Computed values

Task: estimate the SevenNet-l3i5 (machine-learned potential) result for InGaPSb (R3m, rhombohedral).
Answer: average volume per atom 28.2 Å^3/atom

Q: What does GFN1-xTB (tight binding) give for rutile (titanium dioxide) (+2.25% biaxial strain parallel to (001)) (remark: without LO-TO splitting)?
A: The maximum zone-center phonon frequency (no LO-TO splitting) is 627 cm^-1.
Experimentally, unstrained TiO2 (P42/mnm) has a highest zone-centre phonon of 828 cm⁻¹ (300 K, polarised Raman).

Q: What does LDA give for Al6PAs3Sb2 (Cm, monoclinic) (8 GPa)?
A: The calculated minimum direct energy gap is 0.843 eV.

Q: What does PBEsol give for LiNbO3-type ZnGeO3 (R3c) (+2% biaxial strain in the (0001) plane)?
A: The relative change in the (0001) interplanar spacing is -1.478 %.

Task: estimate the WC result for AlN (Fm-3m).
Answer: calculated minimum direct energy gap 5.785 eV
Experimentally, AlN (F-43m) has a smallest direct gap of 5.93 eV (film, spectroscopic ellipsometry).

Q: What does r²SCAN+rVV10 give for zinc germanium nitride (ZnGeN2) (P-6m2, hexagonal)?
A: The average electron speed at the Fermi level is 3.595 10⁵ m/s.

Task: estimate the PET-OMat-S (machine-learned potential) result for TaNbP4 (Cm, monoclinic) (uniaxial strain ∥ [100]: +1.5%).
Answer: average volume per atom 16.3 Å^3/atom

Q: What does PBEsol give for TaSiC2 (P6_3mc, hexagonal) (+1.5% biaxial strain parallel to (0001))?
A: The lattice parameter along the a axis is 3.238 Å, the cell length c is 10.96 Å, the D_calc is 7.779 g/cm^3, the mean nearest-neighbour distance is 1.968 Å, the shortest Ta–neighbor distance in the first coordination shell is 2.051 Å and the maximum first-shell bond length around tantalum is 2.144 Å.

Q: What does PBEsol give for SnSi2O6 (C2, monoclinic) (uniaxial strain ∥ [001]: +2%)?
A: The lattice parameter along the a axis is 9.102 Å, the unit cell dimension b is 4.875 Å, the cell length c is 5.800 Å, the D_calc is 3.495 g/cm^3, the mean nearest-neighbour distance is 1.664 Å and the shortest Si–neighbor distance in the first coordination shell is 1.626 Å.

Q: What does rev-vdW-DF2 give for cinnabar-type mercury telluride (2 GPa)?
A: The lowest optical-branch frequency at the BZ center (negative for an imaginary mode) is 28.38 cm^-1.

Task: estimate the PBE result for FeCoNiSi6 (Imm2) (remark: doubtful: it includes the strain energy of another functional's geometry).
Answer: ΔEf -0.40 eV/atom

Task: estimate the PBEsol result for CaZn2P2 (P-3m1, trigonal) (-3% biaxial strain parallel to (10-10)).
Answer: average volume per atom 17.7 Å^3/atom
Experiment gives unstrained CaZn2P2 (P-3m1) a volume of 19.31 Å³/atom (diffraction).

Task: estimate the PW91 result for Ga2TeS (P4/mmm, tetragonal) (remark: doubtful: it includes the strain energy of another functional's geometry).
Answer: ΔEf -0.25 eV/atom

Task: estimate the PBE result for W2MoN3 (P-6m2) (-1% biaxial strain in the (0001) plane).
Answer: density of states within about 0.2 eV of the Fermi energy 0.516 states/eV per atom, strain-induced change in total energy 4.411 meV/atom and mean in-plane stress (negative in compression) -6.957 GPa

Task: estimate the r2SCAN result for R-niobium pentoxide (remark: doubtful: it includes the strain energy of another functional's geometry).
Answer: E − E(C2/c) 15.23 meV/atom

Q: What does PBE give for SnSi3O8 (Immm, orthorhombic)?
A: The bulk elastic modulus is 233 GPa.

Q: What does r2SCAN give for VCoSi (F-43m) (-3% biaxial strain in the (001) plane, other dimensions held)?
A: The calculated E_gap is 0.67 eV.

Q: What does r2SCAN give for LaAgTa2O7 (I-4m2, tetragonal)?
A: The ΔEf is -2.88 eV/atom.

Q: What does PET-OMAD-S+D3(BJ) (machine-learned potential) give for Cd2Zn3Se4Te (Imm2) (-3% biaxial strain in the (001) plane)?
A: The strain-induced change in total energy is 8.359 meV/atom and the mean in-plane stress (negative in compression) is -1.855 GPa.

Task: estimate the r2SCAN result for BaSrZr2O6 (Fm-3m).
Answer: average volume per atom 14.6 Å^3/atom

Q: What does SCAN give for LuY (R-3m, rhombohedral) (remark: doubtful: it includes the strain energy of another functional's geometry)?
A: The E − E(P-6m2) is 42.38 meV/atom.

Task: estimate the r2SCAN result for Ir2PtPdSi4 (Pm, monoclinic) (-0.8% biaxial strain parallel to (001)).
Answer: calculated E_gap 0.00 eV

Q: What does PBE give for Ta2VC3 (P-6, hexagonal)?
A: The density of states within about 0.2 eV of the Fermi energy is 0.470 states/eV per atom.

Task: estimate the PBE+U result for Na4AgCoO4 (Pmn2_1, orthorhombic).
Answer: net spin moment 0.00 μB/atom

Task: estimate the PET-OMAD-S (machine-learned potential) result for PdCd7 (Pmm2, orthorhombic) (remark: without LO-TO splitting).
Answer: maximum zone-center phonon frequency (no LO-TO splitting) 168 cm^-1

Task: estimate the PET-MAD-S 1.6 (machine-learned potential) result for Ti3Si3N8 (Pm, monoclinic).
Answer: ΔEf -1.35 eV/atom

Task: estimate the r2SCAN result for TiZrO4 (Pmn2_1, orthorhombic).
Answer: average volume per atom 11.7 Å^3/atom

Task: estimate the rev-vdW-DF2 result for brucite-type H2CoO2 (-1.5% equibiaxial strain in (0001), other strain components zero).
Answer: near-EF spin polarization -99.84 %, largest local spin magnetic moment μ_spin 2.607 μ_B, strain-induced change in total energy 2.172 meV/atom and mean in-plane stress (negative in compression) -3.081 GPa

Task: estimate the GW (G₀W₀@PBE) result for LaYO3 (P3m1) (-1.5% biaxial strain in the (10-10) plane).
Answer: calculated E_gap 5.61 eV

Task: estimate the HSE06@PBE result for Hf3S4Se2 (Cm, monoclinic) (+1% biaxial strain parallel to (010)).
Answer: calculated minimum direct energy gap 1.743 eV

Q: What does PBEsol give for Ga6AlAs6Sb (Cm, monoclinic) (2 GPa)?
A: The average volume per atom is 23.1 Å^3/atom.

Task: estimate the PBE+D3(BJ) result for Al4TeSe2S (P3m1, trigonal).
Answer: calculated minimum direct energy gap 1.293 eV